formula & symmetry & system & expt. & method & remark & maximum zone-center phonon frequency (no LO-TO splitting) [cm⁻¹] \\
\hline
B2 MnNi & Pm-3m & - & - & PBEsol & without LO-TO splitting & 257 \\
Ca5Au4Tl & P4/mmm & - & - & SevenNet-0 (machine-learned potential) & without LO-TO splitting & 165 \\
TaO2 & I41/a & +1.5% shear strain between [110] and [001] & - & MACE-MPA-0 (machine-learned potential) & without LO-TO splitting & 669 \\
tetragonal TaPd & #123 & - & - & HSE06 & without LO-TO splitting & 178 \\
hexagonal SiGe & #187 & - & Si0.5Ge0.5 (diamond-type random alloy, Fd-3m): highest zone-centre phonon 490 cm⁻¹ (film, 300 K, Raman scattering) & r2SCAN & without LO-TO splitting & 469 \\
CdMg3S3Te & R3m & - & - & N12 & without LO-TO splitting & 322 \\
tetragonal Ti$_{3}$Co$_{4}$ & #139 & - & - & PBEsol & without LO-TO splitting & 281 \\
trigonal Be$_{4}$CdTe$_{5}$ & #156 & - & - & PET-MAD-S 1.6 (machine-learned potential) & without LO-TO splitting & 485 \\
cubic Nb$_{4}$Mn$_{4}$Ni$_{4}$Zn$_{3}$Ga & #215 & - & - & r2SCAN & without LO-TO splitting & 264 \\
monoclinic Hf$_{5}$Rh & #12 & - & - & MACE-MPA-0 (machine-learned potential) & without LO-TO splitting & 133 \\
tetragonal Zr$_{5}$N$_{4}$ & #87 & - & - & MACE-MPA-0 (machine-learned potential) & without LO-TO splitting & 478 \\
tetragonal MnFe$_{2}$Co & #139 & - & - & MEAM (force field) & without LO-TO splitting & 256 \\
hexagonal K$_{2}$Cu & #191 & - & - & PBEsol & without LO-TO splitting & 133 \\
PtPdSi & P4/nmm & - & - & PET-OMAD-S (machine-learned potential) & without LO-TO splitting & 451 \\
orthorhombic Pd$_{6}$AuCu$_{2}$Sn$_{3}$ & #47 & (010) plane strained biaxially by -1.5% & - & r2SCAN & without LO-TO splitting & 203 \\
orthorhombic Pb$_{2}$MgHgS$_{4}$ & #25 & - & - & PBEsol & without LO-TO splitting & 252 \\
triclinic C$_{4}$H$_{6}$O$_{2}$Se$_{2}$ & #2 & - & - & r2SCAN+D3(BJ) & without LO-TO splitting & 3155 \\
trigonal In$_{8}$N$_{3}$As$_{4}$P & #156 & - & - & PET-OMAD-S (machine-learned potential) & without LO-TO splitting & 498 \\
monoclinic Cs$_{4}$In$_{4}$Po$_{3}$Te & #8 & - & - & PET-MAD-S 1.6 (machine-learned potential) & without LO-TO splitting & 152 \\
orthorhombic Ta$_{2}$WCo$_{5}$Ni$_{4}$ & #25 & - & - & SevenNet-l3i5 (machine-learned potential) & without LO-TO splitting & 266 \\
trigonal In$_{3}$Y$_{4}$BN$_{8}$ & #156 & - & - & PET-OMAD-S (machine-learned potential) & without LO-TO splitting & 1177 \\
tetragonal WRu$_{8}$ & #139 & - & - & PBEsol & without LO-TO splitting & 232 \\
monoclinic Ta$_{2}$Nb$_{2}$C$_{3}$ & #12 & - & - & PET-MAD-S 1.6 (machine-learned potential) & without LO-TO splitting & 647 \\
Mg2ZrCu & I4/mmm & - & - & PET-OMat-S (machine-learned potential) & without LO-TO splitting & 256 \\
orthorhombic Hg$_{3}$MgS$_{2}$Se$_{2}$ & #35 & - & - & PET-MAD-S 1.6 (machine-learned potential) & without LO-TO splitting & 326 \\
tetragonal Pd$_{4}$Au$_{5}$ & #139 & - & - & SevenNet-0 (machine-learned potential) & without LO-TO splitting & 130 \\
cubic Sr$_{6}$N$_{2}$BiAs & #225 & - & - & PBEsol & without LO-TO splitting & 401 \\
rhombohedral NaBe$_{4}$P$_{3}$ & #166 & - & - & SevenNet-l3i5 (machine-learned potential) & without LO-TO splitting & 646 \\
rhombohedral TaCoSi & #166 & - & - & PBEsol & without LO-TO splitting & 348 \\
tetragonal Cu$_{3}$BiSe$_{4}$ & #121 & - & - & PET-OMat-S (machine-learned potential) & without LO-TO splitting & 199 \\
rhombohedral HgBiP & #160 & - & - & PBEsol & without LO-TO splitting & 231 \\
tetragonal Ca$_{2}$Cu$_{3}$AlPb$_{4}$ & #115 & - & - & PET-OMat-S (machine-learned potential) & without LO-TO splitting & 236 \\